Computed values

Within PBEsol, phase III KNO3 is found to have an a-axis lattice constant of 5.409 Å, a cell length c of 9.010 Å, a density of 2.206 g cm⁻³, a mean nearest-neighbor separation of 1.563 Å, a smallest first-neighbour distance of oxygen of 1.259 Å and a longest O bond length in the first coordination shell of 1.259 Å. Experimentally, KNO3 (R3m) has a = 5.47, c = 8.992 Å (single crystal, 298 K, single-crystal X-ray diffraction). Experimentally, KNO3 (Pnma) has a density of 2.1 g/cm³ (specific gravity). Within PBEsol, trigonal C2SiTi (P3m1, #156) is found to have a reciprocal of the direction-averaged inverse hole effective mass of 0.326 m_e, a Hill-averaged shear modulus GH of 78.06 GPa, a VRH Young's modulus of 204.6 GPa, a C11 of 347.5 GPa and a C12 of 131.5 GPa. hexagonal BN (P-6m2, #187) (-1.5% biaxial strain in the (0001) plane) was studied in LDA, where its volume per atom equals 8.3 Å3/atom. When unstrained BN (F-43m) is measured, the volume is 5.91 Å³/atom (diffraction). Within LDA, zincblende AlP (+1.6% uniaxial strain along [001]) is found to have a reciprocal of the direction-averaged inverse hole effective mass of 0.345 m_e, a total energy per atom referenced to zero strain of 1.369 meV atom⁻¹ and a uniaxial tensile stress (negative in compression) of 1.425 GPa.